| formula | symmetry | system | experiment | functional | remark | bulk modulus B_0 [GPa] |
|---|---|---|---|---|---|---|
| tetragonal V-Cr-Pt compound VCrPt6 | P4/mmm | - | - | SevenNet-l3i5 (machine-learned potential) | - | 219 |
| rhombohedral Mn-Co compound Mn2Co5 | R-3m | - | - | SevenNet-0 (machine-learned potential) | - | 315 |
| PbTe | P63/mmc | started as NiAs type | PbTe (Fm-3m): bulk modulus = 40.1 GPa | PBEsol | - | 43 |
| orthorhombic Ba-Ir-Cu-Ga compound Ba2IrCuGa4 | Amm2 | - | - | PET-MAD-S 1.6 (machine-learned potential) | - | 58 |
| hexagonal Zr-Mn-Ga-Sn compound ZrMn6GaSn5 | P-6m2 | - | - | SevenNet-l3i5 (machine-learned potential) | - | 107 |
| cubic vanadium oxide VO2 | Fm-3m | with the lattice vectors of WO2 | VO2 (monoclinic M1, P21/c): bulk modulus = 213 GPa (300 K, high-pressure powder XRD) | r²SCAN | - | 149 |
| AgAl2Se4 | P-42m | - | - | PBEsol | - | 39 |
| WGe2 | P6222 | - | - | PET-OMAD-S (machine-learned potential) | - | 188 |
| Ga4As3N | Pm-3m | - | - | r²SCAN | - | 94 |
| tetragonal potassium lutetium telluride KLuTe4 | P4/nbm | - | - | PET-OMat-S (machine-learned potential) | - | 26 |
| rhombohedral magnesium gallium bismuth oxide Mg2GaBiO6 | R3 | - | - | vdW-DF2 | - | 129 |
| cubic calcium nickel oxide CaNiO3 | Pm-3m | - | - | PBEsol | doubtful | 172 |